DFT results

Within DFT (r2SCAN), Sr₂HFCl₂ (space group #115) is found to have an electron effective mass m* of 0.53 m₀. Zr₅WC₃ (space group #156) was studied in DFT (PBEsol) (remark: without LO-TO splitting), where its highest phonon wavenumber at q = 0 (without LO–TO splitting) equals 599 cm-1. Within HSE06+D3(BJ), GeGaSbSe (space group #156) is found to have a calculated energy gap of 0.5 eV. Sc₂InN₃ (space group #71) (biaxial ε_∥ = -1.6%, (010) plane) was studied in DFT (r2SCAN), where its a-axis length equals 3.186 Å, its lattice parameter b equals 4.625 Å, its c-axis length equals 9.489 Å, its mass per unit volume equals 5.861 g/cm^3, its ⟨d_NN⟩ equals 2.220 Å and its d_min(N–first shell) equals 2.195 Å. Within DFT (PBEsol), YMoGe (space group #129) is found to have a minimum optical phonon frequency ω_min at the Γ point (imaginary modes negative) of 106.2 cm-1. Ba₂NCl (space group #166) was studied in DFT (LDA) (remark: without LO-TO splitting), where its highest phonon wavenumber at q = 0 (without LO–TO splitting) equals 373 cm-1. Nb₂V₄N₃ (space group #5) was studied in hybrid DFT (HSE06), where its volume per atom equals 11 A^3/atom. monoclinic VBiO4 (space group C2/c) was studied in DFT (PBEsol) (remark: without LO-TO splitting), where its highest phonon wavenumber at q = 0 (without LO–TO splitting) equals 809 cm-1. Experimentally, VBiO4 (C2/c) has a highest zone-centre phonon of 826 cm⁻¹ (monoclinic scheelite (clinobisvanite), powder, Raman spectroscopy). ordered Cd₀.₅Hg₀.₅S₀.₂₅Se₀.₂₅Te₀.₅ (space group #35) was studied in DFT (LDA), where its formation energy from the elements equals -0.3 eV per atom. Within PET-OMat-S (machine-learned potential), NaMoCl₆ (space group #148) (+2% strain applied along the [0001] axis) (remark: without LO-TO splitting) is found to have a highest phonon wavenumber at q = 0 (without LO–TO splitting) of 344 cm-1. FeB-type titanium monosilicide (space group #62) ((001) in-plane biaxial strain of +1%, no out-of-plane cell relaxation) was studied in MACE-MPA-0 (machine-learned potential), where its E_strained − E_unstrained equals 3.142 meV/atom and its mean biaxial stress (tension positive) equals 3.338 GPa. Within OFR2, Y₂AgAl₇ (space group #115) is found to have a volume per atom of 19 A^3/atom.